First-principles data

trigonal Te (space group P3_121) by MS2 (remark: doubtful: the gap is so narrow that the bands may be crossed or inverted) -> computed E_g (direct) 0.113 eV [measured: band gap = 0.33 eV]
TaScO4 (space group Cmmm), -3% biaxial strain in the (100) plane, other dimensions held by DFT-PBEsol -> computed E_g (direct) 2.523 eV
ZrHfSr2O6 (space group Fm-3m) by WC -> computed E_g (direct) 3.405 eV
AlGa2InAs4 (space group Cm), on the lattice of InGa2AlP4 by DFT (LDA) -> computed E_g (direct) 1.282 eV
ordered InP0.5As0.5 (space group P-4m2), +3.6% shear strain between [110] and [001] by hybrid DFT (HSE06) -> computed E_g (direct) 0.816 eV
SrGeTeS6 (space group P312) by DFT (r2SCAN) -> computed E_g (direct) 0.648 eV
quartz (SiO2) (space group P3_121), -3% biaxial strain in the (0001) plane, other dimensions held by DFT-PBE -> computed E_g (direct) 6.171 eV [measured: unstrained SiO2 (P42/mnm): optical gap = 8.75 eV (single crystal, 290 K, optical absorption threshold)]
4H-SiC, started as P63mc (form 1) by GW (G₀W₀@PBE) -> computed E_g (direct) 4.288 eV [measured: SiC (3C, F-43m): smallest direct gap = 6.0 eV (298 K)]
In2GaAs3 (space group I-4m2), +2.4% biaxial strain in the (001) plane, other dimensions held by HSEsol -> computed E_g (direct) 0.161 eV
ordered Ga0.5Al0.5N (space group R-3m), at 3 GPa by HSE06@PBE -> computed E_g (direct) 4.288 eV
monoclinic HfO2 (space group P21/c), -1% biaxial strain in the (001) plane by mBJ -> computed E_g (direct) 5.736 eV [measured: unstrained HfO2 (monoclinic, P21/c): smallest direct gap = 5.61 eV (powder, 300 K, diffuse reflectance)]
BiLaS3 (space group P3m1), on the lattice of LaYS3 by DFT-PBE -> computed E_g (direct) 1.518 eV
MoSSe, sheet, -1% biaxial strain in its plane by GFN1-xTB (tight binding) -> computed E_g (direct) 1.485 eV
hexagonal La2O3 (space group P-3m1), -0.75% uniaxial strain along [1-100] by DFT-PBEsol -> computed E_g (direct) 3.867 eV [measured: La2O3 (C-form, Ia-3): optical gap = 5.6 eV (film, onset of strong absorption, UV absorption edge)]
Li4Br3Cl (space group Pm-3m) by DFT (r2SCAN) -> computed E_g (direct) 6.130 eV
β-NaS (space group P6_3/mmc), +0.5% biaxial strain in the (0001) plane by DFT-PBEsol -> computed E_g (direct) 1.249 eV